Computed values

With DFT-PBEsol, we obtain for a sheet of WMoS2Se2 a theoretical minimum direct band gap of 1.485 eV. With PBE0@PBE, we obtain for Na2In2S3 (C2/m, monoclinic) (+1.6% equibiaxial strain in (010), other strain components zero) a theoretical minimum direct band gap of 2.721 eV. With DFT-PBEsol, we obtain for CaPbHf2O6 (P4/mmm) (on the lattice of CaPbTi2O6) a theoretical minimum direct band gap of 3.537 eV. Calculations on PbSi7C8 (P3m1, trigonal) (under an applied pressure of 5 GPa) with DFT-PBEsol (remark: doubtful: the gap is so narrow that the bands may be crossed or inverted) yield a theoretical minimum direct band gap of 0.827 eV. With HSE06@PBE, we obtain for TaNbO5 (Pm, monoclinic) (+2% equibiaxial strain in (010), other strain components zero) a theoretical minimum direct band gap of 4.532 eV. With hybrid DFT (HSE06), we obtain for AgGaSSe (I212121) a theoretical minimum direct band gap of 1.625 eV. As measured, AgGaSSe (alloy, I-42d) has a band gap of 2.33 eV (nanostructure, UV-vis absorption edge extrapolation). With hybrid DFT (HSE06), we obtain for a sheet of ordered WSe1.5Te0.5 (biaxially strained in plane by -1%) a theoretical minimum direct band gap of 1.976 eV. With DFT (r2SCAN), we obtain for ordered Mg0.25Zn0.375Cd0.375O (Pm, monoclinic) a theoretical minimum direct band gap of 0.976 eV. With B3LYP, we obtain for ordered Sn0.5Si0.5O2 (Cmmm, orthorhombic) (fixed GeSiO4 cell) a theoretical minimum direct band gap of 6.327 eV. With HSEsol, we obtain for HfWO5 (Cc, monoclinic) (fixed TiWO5 cell) a theoretical minimum direct band gap of 3.216 eV. Calculations on ordered CsI0.5Br0.5 (P4/mmm, tetragonal) with HSE06@PBE yield a theoretical minimum direct band gap of 4.645 eV. With HSE06@PBE, we obtain for Li2GeMoO6 (R-3, rhombohedral) (shear strain of +3% between the [11-20] and [1-100] directions) a theoretical minimum direct band gap of 4.327 eV.